We ran r²SCAN+rVV10 on Cs2AgCuCl5 in #123 and found that its heat of formation is -1.49 eV atom⁻¹. We ran DFT-r2SCAN on CaPdAs in #187 (NM calculation) and found that its calculated E_gap is 0.00 eV. Experimentally, GeO2 (P3121) has a volume of 13.54 Å³/atom (298 K, diffraction) and a formation enthalpy of -132.6 kcal/mol (hexagonal). When alpha-quartz GeO2 in P3121 (compare: structure) is calculated with DFT-PBE, the V_atom (PBE) is 14.39 Å3/atom and the PBE formation energy is -1.585 eV atom⁻¹. When PrRe4Si2 in #58 is calculated with DFT-PBE, the K0 is 229 GPa. When KOsI6 in R-3 is calculated with r²SCAN+rVV10, the heat of formation is -0.33 eV atom⁻¹. When OsB in #187 is calculated with DFT-PBE, the heat of formation is -0.23 eV atom⁻¹. We ran r²SCAN+U+rVV10 on CoV2Cl6 in Pnn2 and found that its calculated E_gap is 1.51 eV. When K2SrTa2O7 in I4/mmm is calculated with DFT-r2SCAN, the density ρ is 6.16 g cm⁻³, the formation energy with respect to competing phases is -63 meV atom⁻¹ and the E_coh per atom is 6.28 eV atom⁻¹. When LiNi3O4 in #71 is calculated with r²SCAN+U, the magnetization M is 0.12 Bohr magnetons per atom. We ran DFT-PBE on Cs2HfTe3 in #12 and found that its calculated E_gap is 1.10 eV. When ZrGa2 in #65 is calculated with DFT-PBE, the density ρ is 7.07 g cm⁻³, the formation energy with respect to competing phases is -8 meV atom⁻¹, the E_coh per atom is 4.38 eV atom⁻¹ and the electronic density of states at the Fermi level N(EF) is 0.35 per eV per atom. We ran DFT-r2SCAN on Cu2ZnO4 in I41/amd (no spin) and found that its density ρ is 5.57 g cm⁻³ and its E_coh per atom is 3.84 eV atom⁻¹.